First-principles data

Within r2SCAN+rVV10, NaCuZr2S5 [C2/m] is found to have a mean atomic volume of 21 Å³/atom. Within r2SCAN meta-GGA, CuSi₂P₃ [P3₁] is found to have a mean atomic volume of 18 Å³/atom. Tl₂SeCl₆ [Fm3̄m] was studied in r2SCAN+rVV10, where its mean atomic volume equals 26 Å³/atom. Within r2SCAN meta-GGA, Rb₂Pb(TeO₃)₂ [R3̄m] is found to have a mean atomic volume of 21 Å³/atom. Within r2SCAN+rVV10, B4Se5S [P21/m] is found to have a mean atomic volume of 24 Å³/atom. TiCrGeC [P63mc] was studied in r2SCAN meta-GGA, where its mean atomic volume equals 13 Å³/atom. TcSe₂O₆ [Imm2] was studied in r2SCAN+rVV10, where its mean atomic volume equals 13 Å³/atom. spinel HgAl₂S₄ was studied in r2SCAN+rVV10, where its mean atomic volume equals 19 Å³/atom. Experimentally, HgAl2S4 (I-4) has a volume of 22.07 Å³/atom (diffraction).